{"formula": "Y2MnZrS6", "sg": "R3", "case": "parallel magnetic moments", "xc": "GAM", "volume [Å³ per atom]": 24}
{"formula": "HgAlSbSe", "sg": "R3m", "xc": "DFT-r2SCAN", "lowest ω_opt(Γ) (< 0 if imaginary) [cm^-1]": 28.13}
{"formula": "HfTiFe3P2", "sg": "R3m", "xc": "DFT-r2SCAN", "strong optical absorption onset E_onset at 10 μm⁻¹ [eV]": 1.359, "reflectance R at λ = 589 nm [%]": 55.34, "real part of the complex refractive index at 589 nm": 5.063, "k (589 nm)": 2.929, "real part of the complex refractive index at 193 nm": 1.943, "k (193 nm)": 2.207}
{"formula": "C48H26N20", "sg": "P-1", "xc": "optB88-vdW", "remark": "doubtful: the gap is so narrow that the bands may be crossed or inverted", "calculated smallest direct gap [eV]": 0.118}
{"formula": "Co4Pt3Ni", "sg": "Immm", "xc": "r2SCAN-L", "remark": "doubtful: it includes the strain energy of another functional's geometry", "formation energy per atom [eV per atom]": -0.1}
{"formula": "CoPtAs", "sg": "P4/nmm", "xc": "LAK", "calculated bandgap energy [eV]": 0.0}
{"formula": "Ir3Au", "sg": "I4/mmm", "xc": "DFT (LDA)", "mean density of states in a window of roughly ±0.2 eV centred on EF [states/eV per atom]": 1.111, "average band velocity magnitude at EF [10⁵ m/s]": 3.828}
{"formula": "Y2Hf2Ir3", "sg": "R-3m", "xc": "DFT-PBEsol", "mean density of states in a window of roughly ±0.2 eV centred on EF [states/eV per atom]": 0.399}
{"formula": "VPd6In", "sg": "P4/mmm", "case": "at 10 GPa", "xc": "r2SCAN+D3(BJ)", "total magnetic moment per atom [μ_B/atom]": 0.1}
{"formula": "ordered In4.5Ga0.5Pb", "sg": "P4/mmm", "case": "under biaxial strain of +1% in the (010) plane", "xc": "PET-OMat-S (machine-learned potential)", "volume [Å³ per atom]": 28}
{"formula": "Ti2Pt3S4Se6", "sg": "P3m1", "case": "under an applied pressure of 4 GPa", "xc": "mBEEF", "mean density of states in a window of roughly ±0.4 eV centred on EF [states/eV per atom]": 0.306}
{"formula": "BaSn", "sg": "R-3m", "xc": "RPA@r2SCAN", "formation energy per atom [eV per atom]": -0.4}
{"formula": "KNaNb2S6", "sg": "Cm", "xc": "DFT-HSE06", "calculated bandgap energy [eV]": 0.3}
{"formula": "Pb6SSeTe4", "sg": "Cm", "case": "-1% biaxial strain in the (100) plane", "xc": "PBE0", "calculated smallest direct gap [eV]": 1.519}
{"formula": "Mn2B", "sg": "I4/mcm", "case": "under biaxial strain of +1.5% in the (001) plane", "xc": "vdW-DF2", "mean density of states in a window of roughly ±0.2 eV centred on EF [states/eV per atom]": 0.981, "total energy per atom referenced to zero strain [meV atom⁻¹]": 5.979, "mean in-plane stress (negative in compression) [GPa]": 7.007}
{"formula": "Y3Ir", "sg": "Cmcm", "xc": "DFT-r2SCAN", "calculated bandgap energy [eV]": 0.0, "experimental value": "Y3Ir (Pnma): band gap 0 eV (metallic, no gap)"}
{"formula": "SrNiF4", "sg": "Cmcm", "xc": "WC", "remark": "doubtful", "average electron effective mass [m0]": 1.56}
{"formula": "V2Ru", "sg": "I4/mmm", "xc": "DFT-HSE06", "calculated bandgap energy [eV]": 0.0}
{"formula": "Mg4CdS4Te", "sg": "I4/m", "xc": "SevenNet-l3i5 (machine-learned potential)", "remark": "without LO-TO splitting", "highest Γ-point phonon frequency [cm^-1]": 276}
{"formula": "AgGaTe2", "sg": "P-4m2", "xc": "DFT-PBEsol", "volume [Å³ per atom]": 30, "experimental value": "AgGaTe2 (I-42d): volume 29.51 Å³/atom (diffraction)"}
{"formula": "ordered HgSe0.8Te0.2", "sg": "P3m1", "case": "under uniaxial strain of -1.5% in the [0001] direction", "xc": "DFT-r2SCAN", "strain averaged over the two transverse directions [%]": 0.465}
{"formula": "Pd3AgSn2Sb6", "sg": "R-3", "xc": "DFT-r2SCAN", "mass per unit volume [g/cm3]": 8.082, "mean distance to the closest neighbouring atom [Å]": 2.699, "a [Å]": 9.350, "c [Å]": 11.36, "⟨d⟩ from the Ag site to its 6 NNs [Å]": 2.810}
{"formula": "CuAl3As2S2", "sg": "P-4m2", "case": "on the lattice of CuAl3As2Se2", "xc": "DFT-HSE06", "calculated bandgap energy [eV]": 2.0}
{"formula": "PbGeSO6", "sg": "P312", "xc": "MACE-MPA-0 (machine-learned potential)", "polycrystalline shear modulus in the Voigt-Reuss-Hill approximation [GPa]": 55.71, "Hill Young's modulus EH [GPa]": 144.2, "c11 [GPa]": 256.5, "c12 [GPa]": 110.1, "c13 [GPa]": 49.89, "c33 [GPa]": 165.3}